First-principles data

Task: estimate the SG4 result for cubic tantalum gallium silicide Ta₆GaSi (space group Pm3̄).
Answer: volume 16.7 Å³/atom

Q: What does hybrid DFT (HSE06) give for BaRh2GeAs (space group I4mm) (+3% biaxial strain in the (001) plane, other dimensions held)?
A: The lowest optical phonon at the zone centre (negative if imaginary) is 67.52 cm⁻¹.

Q: What does DFT (r2SCAN) give for MgCdO2 (space group R-3m) (+0.8% biaxial strain in the (0001) plane)?
A: The lowest optical phonon at the zone centre (negative if imaginary) is 160.7 cm⁻¹, the mean lattice thermal conductivity at 300 K is 8.156 W/(m K), the lattice thermal conductivity across the c axis at 300 K is 8.284 W/(m K), the lattice thermal conductivity along the c axis at 300 K is 7.902 W/(m K) and the mean lattice thermal conductivity at 300 K with a single isotope of each element is 8.364 W/(m K).

Task: estimate the DFT (r2SCAN) result for rhombohedral Zr-Ir-Co compound Zr₂IrCo₃ (space group R3̄m).
Answer: lowest optical phonon at the zone centre (negative if imaginary) 69.28 cm⁻¹

Task: estimate the MS0 result for SrZrPt2 (space group P4/mmm).
Answer: formation energy -0.91 eV/atom

Q: What does LDA (VWN) give for cubic rubidium indium hydride Rb₃InH₆ (space group Fm3̄m)?
A: The mean electron effective mass is 0.32 m_e.

Q: What does WC give for wurtzite BP (space group P63mc) (+1.5% biaxial strain in the (11-20) plane) (remark: without LO-TO splitting)?
A: The highest zone-center phonon frequency is 807 cm-1.
In the lab, unstrained BP (zinc blende, F-43m) shows a highest zone-centre phonon of 794 cm⁻¹ (300 K, Raman scattering).

Q: What does WC give for orthorhombic FeSbS (space group Pmn2₁)?
A: The density of states within about 0.2 eV of the Fermi level is 0.645 states/eV per atom, the spin polarisation near the Fermi level is -56.95 % and the largest spin moment on one atom is 0.589 μB.

Task: estimate the AM05 result for orthorhombic barium silver niobium sulfide BaAg₂NbS₄ (space group I222).
Answer: density of states within about 0.2 eV of the Fermi level 0.677 states/eV per atom

Task: estimate the HSE12 result for NiTa2S6 (space group P42/mnm) (remark: doubtful).
Answer: computed band gap 0.80 eV

Task: estimate the HSE06+D3(BJ) result for triclinic Po₃SeS₅ (space group P1).
Answer: volume 25.4 Å³/atom

Q: What does r²SCAN+rVV10 give for ZnIrF6 (space group R-3)?
A: The formation energy is -2.03 eV/atom.

Task: estimate the DFT (LDA) result for orthorhombic Ga₄PAsSb₂ (space group Pmm2).
Answer: volume 24.2 Å³/atom

Q: What does rev-vdW-DF2 give for hexagonal FeGe (space group P6/mmm) (under uniaxial strain of -3.6% in the [11̄00] direction, other dimensions fixed)?
A: The computed band gap is 0.00 eV.
Experimentally, unstrained FeGe (hexagonal kagome (CoSn type), P6/mmm) has a band gap of 0 eV (metallic, no gap).

Task: estimate the DD-RSH-CAM result for rhombohedral strontium zirconium oxide SrZrO₃ (space group R3c).
Answer: computed smallest direct gap 6.901 eV

Q: What does DFT (r2SCAN) give for Si4C3Ge (space group I-42m)?
A: The lowest optical phonon at the zone centre (negative if imaginary) is 226.2 cm⁻¹.